Computed values

PBEsol predicts that CrAl (Pm-3m) (remark: not the ground state) has an elastic constant C12 of 98.88 GPa, an elastic constant C44 of 133.4 GPa, a largest spin moment on one atom of 2.448 μB, a Poisson's ratio (Hill average) of 0.217, a longitudinal speed of sound in a polycrystal of 7.464 km/s and a transverse speed of sound in a polycrystal of 4.489 km/s.
r2SCAN+D3(BJ) predicts that VHfTaS6 (R-3) (R-3 ordered phase, 100% dissimilar pairs) has a density of states within about 0.4 eV of the Fermi level of 0.362 states/eV per atom, a spin polarisation near the Fermi level of 94.70 %, a largest spin moment on one atom of 1.756 μB and an energy relative to the R3 order of 0.294 meV/atom.
PET-MAD-S 1.6 (machine-learned potential) gives In9SnBi2 (P4/mmm) a volume of 27 Å³/atom.
r2SCAN predicts that Mg2SnSiN4 (I-42m) (-0.5% uniaxial strain along [001]) has a median energy of the optical transitions of 7.680 eV, an energy relative to the unstrained cell of 0.179 meV/atom and a uniaxial stress, positive in tension of -0.849 GPa.
PBEsol gives CaTiH4 (R-3m) (on the lattice of SrTiH4) a mean distance to the nearest neighbour of 2.030 Å and a mean distance from the Ca site to its 8 nearest neighbours of 2.322 Å.
HSE06 predicts that Ta5Pb (Cmmm) has an elastic Debye temperature of 272.2 K.
HSE06 predicts that rhombohedral lanthanum aluminium oxide ([1-100]–[11-20] shear strain: +1.2%) has a mean distance to the nearest neighbour of 2.013 Å, a shortest distance from La to its first shell of neighbours of 2.464 Å and a longest distance from La to its first shell of neighbours of 2.921 Å.
PET-OMAD-S (machine-learned potential) gives In5P2Sb3 (Imm2) an elastic Debye temperature of 213.3 K.
vdW-DF-cx gives Ta6FeP2 (P-62m) a density of states within about 0.2 eV of the Fermi level of 0.696 states/eV per atom.
TM gives Pt2Zn4GaSi (P-62m) a density of states within about 0.4 eV of the Fermi level of 0.158 states/eV per atom.
r2SCAN predicts that Nb (columbium) (Im-3m) has a volume of 18 Å³/atom. In experiments on it, the volume is 18.07 Å³/atom (diffraction).
RPA@PBEsol predicts that MoSi3C4 (Fmm2) (Amm2 ordered phase) (remark: doubtful: it includes the strain energy of another functional's geometry) has an energy relative to the Pmm2 order of 91.11 meV/atom.
r2SCAN+rVV10 gives TiPtS2Se2 (P-3m1) a density of 6.190 g/cm³, a mean distance to the nearest neighbour of 2.473 Å, a lattice constant a of 3.571 Å, a lattice constant c of 11.29 Å and a mean distance from the Pt site to its 6 nearest neighbours of 2.485 Å.
M06 predicts that MoO3 (molybdic anhydride) (Cmcm) has a calculated smallest direct gap of 2.854 eV. When MoO3 (orthorhombic alpha-MoO3, Pnma) is measured, the smallest direct gap is 3.2 eV (nanostructure, diffuse reflectance spectroscopy).
BEEF-vdW gives B-gadolinium sesquioxide a net magnetic moment of 2.8 μB/atom.
PBEsol+DMFT gives Fe4Ir2GaSn (P-4m2) (at the lattice parameters of Fe4Ir2GaGe) a largest lasting moment of a d shell in the paramagnet of 2.593 μB and a largest instantaneous moment of a d shell of 2.785 μB.
B3PW91 gives NiPt3O8 (P-3m1) a calculated smallest direct gap of 2.416 eV.
MACE-MPA-0 (machine-learned potential) gives BaSrLiRuO6 (F-43m) a shear modulus (Hill average) of 39.43 GPa, a Young's modulus (Hill average) of 102.7 GPa, an elastic constant C11 of 121.5 GPa, an elastic constant C12 of 69.27 GPa, an elastic constant C44 of 51.99 GPa and a Poisson's ratio (Hill average) of 0.302.
vdW-DF-C09 gives ScNi2Sb (Fm-3m) (remark: doubtful: it includes the strain energy of another functional's geometry) a formation energy of -0.5 eV/atom.
r2SCAN gives BaTiAs2O8 (P-3) ((0001) in-plane biaxial strain of +1.5%) a volume of 15 Å³/atom.
DD-RSH-CAM gives Y3ScO6 (R-3) a calculated smallest direct gap of 7.473 eV.
HSE06 gives Cr2AlInSe6 (Cm) (spin-polarized, FM) a net magnetic moment of 0.6 μB/atom.
r2SCAN predicts that Ca2CdO2I2 (C2/m) has a volume of 24 Å³/atom.
PBEsol predicts that TaV2CrN4 (R3m) (at the lattice parameters of TaNb2CrN4) (remark: doubtful) has a net magnetic moment of 0.1 μB/atom.
HSE06+D3 gives C2HgN2O2 (C2/m) a mean distance from the O site to its first shell of neighbours of 1.184 Å.
LDA gives ZnInF6 (R-3) (uniaxial strain ∥ [0001]: +2.4%) a density of states within about 0.2 eV of the Fermi level of 1.350 states/eV per atom.
RS-DDH gives Rb2K2ZnP2 (R-3m) (+3.6% uniaxial strain along [1-100]) a calculated smallest direct gap of 1.988 eV.
LDA predicts that C10H4Bi2S2 (P21/c) has a density of states within about 0.4 eV of the Fermi level of 0.096 states/eV per atom.
HSE06 predicts that LaW2SiGeC (P4mm) has a volume of 16 Å³/atom.
r2SCAN gives Sn4SSe3 (P4/mmm) (remark: doubtful: it includes the strain energy of another functional's geometry) a formation energy of -0.4 eV/atom.
PBEsol predicts that RuGa2 (Fddd) ((001)-plane biaxial strain: +1%, cell clamped out of plane) has an energy relative to the unstrained cell of 2.809 meV/atom and a mean in-plane stress, positive in tension of 3.652 GPa.
MACE-MPA-0 (machine-learned potential) gives Ta2VW3 (P4/mmm) a volume of 16 Å³/atom.